First-principles data

Crystal & Symmetry & System & Theory & Result & observed \\
\hline
NbCo3 & P63mc & - & LDA & unit-cell parameter a 4.600 Å; lattice parameter c 15.058 Å & - \\
zinc monoarsenide & Pbca & - & PBEsol & unit-cell parameter a 5.634 Å; b 7.198 Å; lattice parameter c 7.507 Å & a = 5.677, b = 7.28, c = 7.559 Å (X-ray diffraction, on the paper's own axes) \\
ScNi2 & Fd-3m & - & BEEF-vdW, with its ensemble's spread & formation energy from the elements -0.52 eV per atom & formation enthalpy = -0.446 eV per atom (give or take 0.024, by direct synthesis calorimetry) \\
rutile MnF2 & P42/mnm & - & r2SCAN & V/N 13.0 Å³ per atom & volume = 13.11 Å³/atom (diffraction) \\
A15 Mo3Ga & - & - & revPBE & formation energy from the elements -0.15 eV per atom & formation enthalpy = -66.4 kJ/mol (powder, high-temperature direct synthesis calorimetry) \\
half-Heusler TiNiSb & - & - & PBE0 & calculated E_g 0.00 eV & - \\
cubic caesium silver bismuth chloride & - & - & BLYP & stiffness matrix element C33 24.9 GPa; stiffness matrix element C44 6.9 GPa; stiffness matrix element C66 6.9 GPa & C44 = 8.6 GPa (give or take 1, at 293 K, by Brillouin light scattering, on a single crystal) \\
CsCl-type TlI & Pm-3m & - & BLYP & formation energy from the elements -0.69 eV per atom & TlI (Cmcm): formation enthalpy = -29.6 kcal/mol, or -0.642 eV/atom (single crystal, 298 K) \\
caesium antimony bromide & P-3m1 & using the r2SCAN-rVV10 relaxed structure & DD-r2SCANH with spin-orbit coupling & calculated minimum direct band gap 2.96 eV & optical gap = 2.3 eV (powder) \\
alpha-aluminium oxide & R-3c & - & r2SCAN+D3 & polycrystalline shear modulus G 169 GPa; polycrystalline Young's modulus E 416 GPa; isotropic Poisson's ratio 0.234; stiffness matrix element C11 508 GPa; stiffness matrix element C12 165 GPa; stiffness matrix element C13 123 GPa & shear modulus = 163 GPa (corundum, polycrystal, 298 K), Young's modulus = 400 GPa (corundum, ceramic, sintered), Poisson's ratio = 0.27 (hexagonal, single crystal), C11 = 497 GPa (trigonal, single crystal, 298 K, adiabatic), C12 = 158 GPa (sapphire, single crystal), C13 = 115 GPa (sapphire, 293 K) \\
chalcopyrite silver gallium diselenide & I-42d & using the r²SCAN-relaxed structure & DD-r2SCANH with spin-orbit coupling & calculated E_g 1.53 eV & band gap = 1.8 eV (chalcopyrite, 298 K, direct) \\
Ba4Ag3Ge20 & Pm-3n & - & PBE+D3 & V/N 23.7 Å³ per atom & volume = 23.59 Å³/atom (diffraction) \\